Simulation summary

## B2 ruthenium monoaluminide, at p = 6 GPa
r2SCAN meta-GGA results
remark: without LO-TO splitting
highest-frequency Γ mode without LO–TO splitting: 340 cm-1

## InGaSSe, two-dimensional crystal, under an in-plane biaxial strain of +1%
DFT (PBE) results
mh* (harmonic average over directions): 2.768 m₀
strain energy per atom: 1.209 meV per atom
average in-plane stress σ2D (+ tensile, − compressive): 0.732 N/m

## Ga₃NSb₂ (P3m1)
PET-MAD-S 1.6 (machine-learned potential) results
volume: 23 Å3/atom

## rutile titanium(IV) oxide, (001) plane strained biaxially by +1%
PET-OMat-S (machine-learned potential) results
volume: 11 Å3/atom
expt.: unstrained TiO2 (P42/mnm): volume 10.40 Å³/atom (diffraction)

## naquite (iron monosilicide), +2.4% [001] uniaxial strain
r2SCAN meta-GGA results
strain energy per atom: 6.615 meV per atom
uniaxial stress σ (positive in tension): 8.187 GPa

## hcp Ta (P63/mmc)
DFT (PBEsol) results
volume: 18 Å3/atom
expt.: Ta (P-421m): volume 18.44 Å³/atom (295 K, diffraction)

## CdZn3Se2Te2 (Pm)
r2SCAN meta-GGA results
enthalpy of formation: -0.7 eV per atom

## InAl₃P₄ (P3m1), (112̄0) plane strained biaxially by +2%
CHGNet 0.3.0 (machine-learned potential) results
volume: 22 Å3/atom

## VNb3N4 (R-3m)
PET-OMat-S (machine-learned potential) results
volume: 10 Å3/atom

## Sr₂LaIrO₆ (R3̄), constrained to the Ba₂LaIrO₆ lattice
DFT (PBE) results
total magnetic moment per atom: 0.2 μ_B/atom

## MoCo₃ (Pm3̄m)
DFT-LDA results
total magnetic moment per atom: 0.0 μ_B/atom

## SbNi₃ (Pmmn)
DFT-LDA results
remark: doubtful: it includes the strain energy of another functional's geometry
enthalpy of formation: -0.2 eV per atom
expt.: formation enthalpy -75.3 kJ/mol (δ)

## dilithium oxide (Pn3̄m)
PBE+D3(BJ) results
volume: 12 Å3/atom
expt.: Li2O (Fm-3m): volume 8.23 Å³/atom (diffraction)

## Na₂SnSe₃ (P1̄)
DFT-LDA results
calculated E_gap: 0.9 eV

## rock-salt cerium(III) nitride
DFT-LDA results
N(E) within ~0.2 eV of EF: 0.982 states/eV per atom
avg. Fermi velocity vF: 2.644 10⁵ m/s

## BaGd (Pm3̄m), (001) plane strained biaxially by +1%
DFT-LDA results
volume: 39 Å3/atom

## LiPb₂O₆I (Fm3̄m), (111) plane strained biaxially by +3%
PET-MAD-S 1.6 (machine-learned potential) results
strain energy per atom: 10.47 meV per atom
average in-plane stress (σxx + σyy)/2 (tensile > 0): 3.906 GPa

## VNbCN (P3m1), under biaxial strain of +3% in the (0001) plane, other dimensions fixed
SCAN results
N(E) within ~0.2 eV of EF: 0.583 states/eV per atom
avg. Fermi velocity vF: 3.375 10⁵ m/s
strain energy per atom: 38.16 meV per atom
average in-plane stress (σxx + σyy)/2 (tensile > 0): 19.94 GPa

## CuAu-I-type platinum manganese
DFT (PBEsol) results
remark: not the ground state
bare c-axis plasma frequency ωp,c: 7.113 eV
product of resistivity and electron mean free path, averaged over directions: 9.482 10⁻¹⁶ Ω m²
ρ0λ within the basal plane: 12.16 10⁻¹⁶ Ω m²
c-axis resistivity–mean free path product: 6.581 10⁻¹⁶ Ω m²

## ZrSnS₂Se₂ (C2)
PBE0@PBE results
calculated smallest direct gap: 2.775 eV

## EuZrS₂F₂ (P4mm)
DFT (PBEsol) results
largest on-site spin moment: 6.416 μ_B

## dicalcium ruthenate (Cmce), (001) plane strained biaxially by +1%
r2SCAN meta-GGA results
N(E) within ~0.4 eV of EF: 0.214 states/eV per atom
spin polarisation in the vicinity of the Fermi level: -79.04 %
largest on-site spin moment: 1.452 μ_B
strain energy per atom: 1.611 meV per atom
average in-plane stress (σxx + σyy)/2 (tensile > 0): 2.200 GPa
expt.: Ca2RuO4 (Pbca): ordered moment 1.3 μB (for Ru, by neutron diffraction, on a powder)

## LuBi₂O₄Cl (P4/mmm)
PBE+U results
effective mass of electrons: 0.27 m₀

## AlInN₂ (R3̄m)
PET-OMat-S (machine-learned potential) results
volume: 11 Å3/atom